First-principles data

| Formula | Symmetry | Case | Method | Remark | Result | measured |
|---|---|---|---|---|---|---|
| 18R-ZnS | - | under uniaxial strain of -1% in the [0001] direction | WC | - | hole effective mass m_h* harmonically averaged over directions 0.401 m₀ | unstrained ZnS (phase not stated): hole mass 0.57 m_e (weighted average) |
| MgIn2O4 | Imma | - | vdW-DF | - | formation energy -2.0 eV/atom | - |
| Hg1 N2 Si1 | P3m1 | - | r2SCAN meta-GGA | doubtful | D(E) averaged from about 0.2 eV below to about 0.2 eV above E_F 0.060 states/eV per atom | - |
| C5 Ta2 Ti2 V1 | R-3m | under biaxial strain of -0.75% in the (0001) plane | DFT (PBEsol) | doubtful: the k-mesh, or the interpolation on it, may be too coarse | D(E) averaged from about 0.2 eV below to about 0.2 eV above E_F 0.327 states/eV per atom | - |
| Ag3 As2 Mn1 O8 | C2/c | - | PBE+U | - | maximum local spin moment 3.920 μB | - |
| InGa4AlN6 | P3m1 | - | PET-MAD-S 1.6 (machine-learned potential) | - | compression modulus 182 GPa | - |
| Hf1 O8 Zr3 | I-42m | under 6 GPa | rVV10 | doubtful | hole effective mass m_h* harmonically averaged over directions 1.172 m₀ | - |
| LiMnO2 | C2/m | at 10 GPa | DFT (PBEsol) | - | net magnetization 1.0 μB per atom | - |
| cubic La2O3 | Ia-3 | - | DFT (PBEsol) | - | softest optical mode frequency at q = 0 (negative if unstable) 75.45 1/cm; mean high-frequency relative permittivity 4.341; directionally averaged long-wavelength refractive index 2.084; n_e − n_o 0.000 | La2O3 (P-3m1): electronic permittivity 4 (refractive index squared), refractive index 2 |
| C3 Si3 Sn2 Zr2 | R3m | - | MACE-MPA-0 (machine-learned potential) | - | softest optical mode frequency at q = 0 (negative if unstable) -47.46 1/cm | - |
| La1 Nb1 O4 | P-4m2 | - | DFT (PBE) | - | V/N 13 Å3/atom | La1 Nb1 O4 (C2/c): volume 13.95 Å³/atom (diffraction) |
| As1 Br1 Pb1 Sr1 | Pmm2 | - | GLLB-SC | - | theoretical band-gap energy 1.2 eV | - |